{"compound": "tetragonal TiRhCoAl", "space_group": "#99", "method": "MACE-MPA-0 (machine-learned potential)", "arithmetic mean of the Voigt and Reuss shear moduli [GPa]": 76.79, "polycrystalline Young's modulus (Hill) [GPa]": 203.0, "elastic constant C11 [GPa]": 256.6, "elastic constant C12 [GPa]": 170.7, "elastic constant C13 [GPa]": 143.2, "elastic constant C33 [GPa]": 281.1}
{"compound": "Pd", "method": "DFT (PBEsol)", "arithmetic mean of the Voigt and Reuss shear moduli [GPa]": 51.29, "polycrystalline Young's modulus (Hill) [GPa]": 142.1, "elastic constant C11 [GPa]": 243.3, "elastic constant C12 [GPa]": 186.1, "elastic constant C44 [GPa]": 75.82, "νH": 0.385, "expt.": "shear modulus = 43 GPa (polycrystal, coarse-grained, fully dense), Young's modulus = 121 GPa, C11 = 227 GPa (fcc, 300 K), C12 = 177.1 GPa (single crystal, 293 K, ultrasonic), C44 = 71.7 GPa (single crystal, 300 K, adiabatic), Poisson's ratio = 0.39 (polycrystal, 295 K)"}
{"compound": "ScAlO3", "space_group": "R3c", "method": "rigid-ion Morse (force field)", "arithmetic mean of the Voigt and Reuss shear moduli [GPa]": 106.2, "polycrystalline Young's modulus (Hill) [GPa]": 272.8, "elastic constant C11 [GPa]": 408.1, "elastic constant C12 [GPa]": 170.7, "elastic constant C13 [GPa]": 119.4, "elastic constant C33 [GPa]": 302.4, "expt.": "ScAlO3 (perovskite, Pnma): shear modulus = 140 GPa (isotropic aggregate)"}
{"compound": "orthorhombic W2MoS3O6", "space_group": "#65", "method": "PET-MAD-S 1.6 (machine-learned potential)", "arithmetic mean of the Voigt and Reuss shear moduli [GPa]": 76.84, "polycrystalline Young's modulus (Hill) [GPa]": 191.2, "frequency of the highest optical mode at Γ in the computed cell [cm^-1]": 804.8}
{"compound": "YMn6Sn2Si2Ge2", "space_group": "P6/mmm", "method": "MACE-MPA-0 (machine-learned potential)", "arithmetic mean of the Voigt and Reuss shear moduli [GPa]": 77.98, "polycrystalline Young's modulus (Hill) [GPa]": 191.1, "elastic constant C11 [GPa]": 199.4, "elastic constant C12 [GPa]": 62.81, "elastic constant C13 [GPa]": 58.44, "elastic constant C33 [GPa]": 299.3}
{"compound": "L12 PdPt3", "method": "DFT (PBEsol)", "arithmetic mean of the Voigt and Reuss shear moduli [GPa]": 71.93, "polycrystalline Young's modulus (Hill) [GPa]": 198.2, "frequency of the highest optical mode at Γ in the computed cell [cm^-1]": 210.6, "isotropically averaged Drude plasma energy [eV]": 7.801, "ρ0λ averaged over transport directions [10⁻¹⁶ Ω m²]": 4.050, "νH": 0.378}
{"compound": "monoclinic Zr3MoC4", "space_group": "#12", "method": "PET-OMAD-S (machine-learned potential)", "arithmetic mean of the Voigt and Reuss shear moduli [GPa]": 152.3, "polycrystalline Young's modulus (Hill) [GPa]": 376.4, "νH": 0.235, "polycrystalline longitudinal sound velocity [km/s]": 7.784, "aggregate shear-wave velocity VS [km/s]": 4.579, "Debye temperature from elastic constants [K]": 661.2}
{"compound": "tetragonal CuAgIn2Se4", "space_group": "#82", "method": "r2SCAN+rVV10", "arithmetic mean of the Voigt and Reuss shear moduli [GPa]": 17.05, "polycrystalline Young's modulus (Hill) [GPa]": 46.70, "enthalpy of mixing ΔH_mix from the I-42d end members CuInSe2 and AgInSe2 [meV per atom]": 4.361, "νH": 0.369, "polycrystalline longitudinal sound velocity [km/s]": 3.781, "aggregate shear-wave velocity VS [km/s]": 1.720}
{"compound": "trigonal ordered GaTe0.25Se0.25S0.5", "space_group": "#156", "method": "PBE+D3(BJ)", "arithmetic mean of the Voigt and Reuss shear moduli [GPa]": 20.54, "polycrystalline Young's modulus (Hill) [GPa]": 50.75, "frequency of the highest optical mode at Γ in the computed cell [cm^-1]": 333.5, "enthalpy of mixing ΔH_mix from the P-6m2 end members Ga2SeS and Ga2TeS [meV per atom]": 7.914, "νH": 0.235}
{"compound": "trigonal AuCuSn2", "space_group": "#164", "method": "PET-MAD-S 1.6 (machine-learned potential)", "arithmetic mean of the Voigt and Reuss shear moduli [GPa]": 27.68, "polycrystalline Young's modulus (Hill) [GPa]": 74.68, "elastic constant C11 [GPa]": 111.2, "elastic constant C12 [GPa]": 71.54, "elastic constant C13 [GPa]": 56.19, "elastic constant C33 [GPa]": 154.5}
{"compound": "monoclinic ordered Sc0.6Al0.2In0.2N", "space_group": "#8", "method": "PET-MAD-S 1.6 (machine-learned potential)", "arithmetic mean of the Voigt and Reuss shear moduli [GPa]": 139.7, "polycrystalline Young's modulus (Hill) [GPa]": 340.9, "frequency of the highest optical mode at Γ in the computed cell [cm^-1]": 678.5, "enthalpy of mixing ΔH_mix from the C2/m end members Sc3In2N5 and Sc3Al2N5 [meV per atom]": 25.87, "νH": 0.220, "polycrystalline longitudinal sound velocity [km/s]": 8.620}
{"compound": "cubic ordered Sn0.375Si0.125Ge0.5", "space_group": "#215", "method": "GFN1-xTB (tight binding)", "arithmetic mean of the Voigt and Reuss shear moduli [GPa]": 24.20, "polycrystalline Young's modulus (Hill) [GPa]": 64.96, "enthalpy of mixing ΔH_mix from the F-43m end members SnGe and SiGe [meV per atom]": -22.81}
{"compound": "YGaIn4N6", "space_group": "P-3m1", "method": "PET-OMAD-S+D3(BJ) (machine-learned potential)", "arithmetic mean of the Voigt and Reuss shear moduli [GPa]": 87.20, "polycrystalline Young's modulus (Hill) [GPa]": 225.6, "elastic constant C11 [GPa]": 299.1, "elastic constant C12 [GPa]": 144.4, "elastic constant C13 [GPa]": 103.7, "elastic constant C33 [GPa]": 335.2}
{"compound": "FePd3", "space_group": "Pmmm", "method": "MACE-MPA-0 (machine-learned potential)", "arithmetic mean of the Voigt and Reuss shear moduli [GPa]": 60.17, "polycrystalline Young's modulus (Hill) [GPa]": 160.9}
{"compound": "cubic ordered Al0.75Ga0.25As", "space_group": "#215", "method": "PET-OMAD-S (machine-learned potential)", "arithmetic mean of the Voigt and Reuss shear moduli [GPa]": 36.61, "polycrystalline Young's modulus (Hill) [GPa]": 92.76, "elastic constant C11 [GPa]": 98.68, "elastic constant C12 [GPa]": 50.10, "elastic constant C44 [GPa]": 48.21}
{"compound": "orthorhombic SrMgHfTiO6", "space_group": "#25", "method": "SevenNet-l3i5 (machine-learned potential)", "arithmetic mean of the Voigt and Reuss shear moduli [GPa]": 45.01, "polycrystalline Young's modulus (Hill) [GPa]": 115.1, "frequency of the highest optical mode at Γ in the computed cell [cm^-1]": 779.6}
{"compound": "monoclinic ZrGeSi4N8", "space_group": "#6", "method": "GFN1-xTB (tight binding)", "arithmetic mean of the Voigt and Reuss shear moduli [GPa]": 48.79, "polycrystalline Young's modulus (Hill) [GPa]": 129.7, "frequency of the highest optical mode at Γ in the computed cell [cm^-1]": 996.0, "νH": 0.329, "polycrystalline longitudinal sound velocity [km/s]": 7.049, "aggregate shear-wave velocity VS [km/s]": 3.561}
{"compound": "orthorhombic Hg2ZnSeTe2", "space_group": "#44", "method": "DFT (PBEsol)", "remark": "doubtful", "arithmetic mean of the Voigt and Reuss shear moduli [GPa]": 16.39, "polycrystalline Young's modulus (Hill) [GPa]": 44.18, "νH": 0.348, "polycrystalline longitudinal sound velocity [km/s]": 3.095, "aggregate shear-wave velocity VS [km/s]": 1.494, "Debye temperature from elastic constants [K]": 160.6}
{"compound": "CaMgMn3O8", "space_group": "Cm", "method": "MACE-MPA-0 (machine-learned potential)", "arithmetic mean of the Voigt and Reuss shear moduli [GPa]": 50.43, "polycrystalline Young's modulus (Hill) [GPa]": 132.6, "frequency of the highest optical mode at Γ in the computed cell [cm^-1]": 612.8, "enthalpy of mixing ΔH_mix from the C2/m end members Ca2Mn3O8 and Mg2Mn3O8 [meV per atom]": 20.32, "νH": 0.315, "polycrystalline longitudinal sound velocity [km/s]": 6.816}
{"compound": "CsRbSnI6", "space_group": "F-43m", "method": "DFT-LDA", "remark": "doubtful", "arithmetic mean of the Voigt and Reuss shear moduli [GPa]": 6.85, "polycrystalline Young's modulus (Hill) [GPa]": 18.77, "νH": 0.371}
{"compound": "monoclinic LiAg3Br4", "space_group": "#12", "method": "PET-MAD-S 1.6 (machine-learned potential)", "arithmetic mean of the Voigt and Reuss shear moduli [GPa]": 11.90, "polycrystalline Young's modulus (Hill) [GPa]": 32.45}
{"compound": "triclinic ordered Ge0.5Sn0.25Si0.25O2", "space_group": "#1", "method": "DFT (PBEsol)", "arithmetic mean of the Voigt and Reuss shear moduli [GPa]": 16.20, "polycrystalline Young's modulus (Hill) [GPa]": 39.89, "frequency of the highest optical mode at Γ in the computed cell [cm^-1]": 1007, "νH": 0.232, "polycrystalline longitudinal sound velocity [km/s]": 3.697, "aggregate shear-wave velocity VS [km/s]": 2.185}
{"compound": "orthorhombic ordered Ta0.5Nb0.5N", "space_group": "#38", "method": "PET-OMat-S (machine-learned potential)", "arithmetic mean of the Voigt and Reuss shear moduli [GPa]": 218.5, "polycrystalline Young's modulus (Hill) [GPa]": 537.5, "νH": 0.230, "polycrystalline longitudinal sound velocity [km/s]": 7.405, "aggregate shear-wave velocity VS [km/s]": 4.386, "Debye temperature from elastic constants [K]": 649.8}
{"compound": "rhombohedral BiSbSe2Te", "space_group": "#160", "method": "DFT-LDA", "arithmetic mean of the Voigt and Reuss shear moduli [GPa]": 28.63, "polycrystalline Young's modulus (Hill) [GPa]": 71.42, "elastic constant C11 [GPa]": 93.21, "elastic constant C12 [GPa]": 27.84, "elastic constant C13 [GPa]": 31.99}
{"compound": "rhombohedral ordered Hg0.5Zn0.5Se0.5Te0.5", "space_group": "#160", "method": "r2SCAN+D3(BJ)", "arithmetic mean of the Voigt and Reuss shear moduli [GPa]": 18.60, "polycrystalline Young's modulus (Hill) [GPa]": 49.85, "elastic constant C11 [GPa]": 81.34, "elastic constant C12 [GPa]": 38.61, "elastic constant C13 [GPa]": 34.52, "elastic constant C33 [GPa]": 90.76}
{"compound": "cubic ordered Si0.125Ge0.875", "space_group": "#215", "method": "DFT (PBEsol)", "arithmetic mean of the Voigt and Reuss shear moduli [GPa]": 51.28, "polycrystalline Young's modulus (Hill) [GPa]": 124.2, "alloy formation energy referenced to the Fd-3m phases of silicon and germanium [meV per atom]": 5.595, "νH": 0.211, "empirically estimated Vickers hardness [GPa]": 7.743, "polycrystalline longitudinal sound velocity [km/s]": 5.305}
{"compound": "rhombohedral RbLuOS", "space_group": "#160", "method": "MACE-MPA-0 (machine-learned potential)", "arithmetic mean of the Voigt and Reuss shear moduli [GPa]": 36.30, "polycrystalline Young's modulus (Hill) [GPa]": 91.44, "elastic constant C11 [GPa]": 134.4, "elastic constant C12 [GPa]": 47.70, "elastic constant C13 [GPa]": 29.46, "elastic constant C33 [GPa]": 98.87}
{"compound": "rhombohedral ordered Mg0.5Zn0.5GeO3", "space_group": "#146", "method": "DFT (PBE)", "arithmetic mean of the Voigt and Reuss shear moduli [GPa]": 74.50, "polycrystalline Young's modulus (Hill) [GPa]": 193.8, "elastic constant C11 [GPa]": 329.2, "elastic constant C12 [GPa]": 133.5, "elastic constant C13 [GPa]": 76.18, "elastic constant C33 [GPa]": 255.6}
{"compound": "trigonal InGa2Al3P6", "space_group": "#157", "method": "GFN1-xTB (tight binding)", "arithmetic mean of the Voigt and Reuss shear moduli [GPa]": 34.41, "polycrystalline Young's modulus (Hill) [GPa]": 88.86, "frequency of the highest optical mode at Γ in the computed cell [cm^-1]": 374.0, "enthalpy of mixing ΔH_mix from the P3m1 end members InAlP2 and GaAlP2 [meV per atom]": -41.16, "νH": 0.291, "empirically estimated Vickers hardness [GPa]": 5.196}
{"compound": "GaAs", "method": "PET-MAD-S 1.6 (machine-learned potential)", "arithmetic mean of the Voigt and Reuss shear moduli [GPa]": 40.75, "polycrystalline Young's modulus (Hill) [GPa]": 100.5, "elastic constant C11 [GPa]": 100.5, "elastic constant C12 [GPa]": 43.85, "elastic constant C44 [GPa]": 51.97, "νH": 0.233, "expt.": "shear modulus = 47 GPa (polycrystal, 298 K), Young's modulus = 119 GPa (single crystal), C11 = 119 GPa (300 K), C12 = 53.8 GPa (cubic, single crystal), C44 = 59.9 GPa (zincblende, single crystal, 77 K), Poisson's ratio = 0.24"}
{"compound": "NaLaO2", "space_group": "I41/amd", "method": "DFT (PBE)", "arithmetic mean of the Voigt and Reuss shear moduli [GPa]": 36.72, "polycrystalline Young's modulus (Hill) [GPa]": 96.06, "elastic constant C11 [GPa]": 153.5, "elastic constant C12 [GPa]": 84.90, "elastic constant C13 [GPa]": 61.85, "elastic constant C33 [GPa]": 82.62}
{"compound": "monoclinic CoCu2", "space_group": "#12", "method": "MACE-MPA-0 (machine-learned potential)", "arithmetic mean of the Voigt and Reuss shear moduli [GPa]": 64.74, "polycrystalline Young's modulus (Hill) [GPa]": 169.6, "νH": 0.310, "polycrystalline longitudinal sound velocity [km/s]": 5.159, "aggregate shear-wave velocity VS [km/s]": 2.708, "Debye temperature from elastic constants [K]": 397.6}